Calculated properties

Sc3Pd2Au5Zn4 (space group R-3m) by DFT (r2SCAN) → magnetic moment 0.00 μB/atom
NaLiS (space group P4/nmm) by r2SCANh → formation energy -1.42 eV/atom
CdS2O7 (space group P21) by an optimally tuned hybrid (PBE-based) → tuned share of exact exchange at short range 36.4 %, spread of the Wannier function that it's tuned on 0.89 Å²
tetragonal SrTiN$_2$ (space group P4/nmm) by DFT-PBE → volume 14.7 Å³/atom
tetragonal LuAu$_2$ (space group I4/mmm) by DFT (r2SCAN) → calculated band gap 0.00 eV
ZrOS (space group R-3m) by r2SCAN+rVV10 → volume 16.8 Å³/atom [expt.: ZrOS (P213): volume 15.40 Å³/atom (diffraction)]
cubic K$_3$BeF$_5$ (space group P$\bar{4}$3m) by hybrid DFT (HSE06) → calculated least direct gap 7.87 eV, density 2.36 g/cm³, energy above competing phases 24 meV/atom
SrEuRh4As4 (space group P4/mmm) by DFT (r2SCAN) → shear modulus 32 GPa, Young's modulus 86 GPa